Calculated properties

| compound | space group | case | method | cell volume per atom [Å^3/atom] | expt. |
|---|---|---|---|---|---|
| BiSb3Te6 | R3m | - | r2SCAN+rVV10 | 33.6 | - |
| RhBi31O32Se16 | P4mm | - | r2SCAN | 18.6 | - |
| Ca2Pt2Ga | C2/c | - | r2SCAN+rVV10 | 20.8 | - |
| Mn2Ba3S6 | I4/mmm | - | r2SCAN | 25.6 | - |
| SnAg40Si7O32 | Cm | - | r2SCANh | 14.3 | - |
| Zr4Pd2O | Fd-3m | - | PBEsol | 17.0 | volume 17.24 Å³/atom (diffraction) |
| ZrScP | Pnma | - | r2SCAN | 18.3 | - |
| Ir2B | P63/mmc | - | r2SCAN | 11.8 | - |
| IrScSr2O6 | C2/m | - | r2SCAN | 12.7 | - |
| ordered Ga0.25Al0.75N | Cm | - | r2SCAN | 10.7 | - |
| Fe2CaAs2 | I4/mmm | - | r2SCAN | 18.6 | - |
| Ga3Ir | P42/n | - | r2SCANh | 17.0 | - |
| WRh7Mn6La2O24 | P-1 | - | HSE06 | 10.7 | - |
| Bi2TeO6 | Cmce | - | HSE06+D3 | 13.0 | - |
| WSn11Sr4O16 | P1 | - | r2SCAN | 18.5 | - |
| BiSb3O4Br4 | Amm2 | - | r2SCAN+rVV10 | 20.2 | - |
| Sn2TiO4 | P42/mbc | - | r2SCAN+rVV10 | 15.2 | - |
| PbIr2Nd5 | I4/mcm | - | r2SCAN | 28.2 | - |
| Sn4TeS3 | Pmn21 | - | r2SCAN+rVV10 | 28.1 | - |
| Sn8Be7PtAs16 | I-4 | - | r2SCANh | 22.4 | - |
| W17RuSe36 | Amm2 | without spin polarization | HSE06+D3 | 18.9 | - |
| Sc4BSe3 | Cmmm | - | r2SCAN+rVV10 | 19.0 | - |
| Al2S3 | R-3c | - | r2SCAN | 17.2 | - |
| Al5Ti3 | P4/mmm | without spin polarization | r2SCAN | 16.1 | - |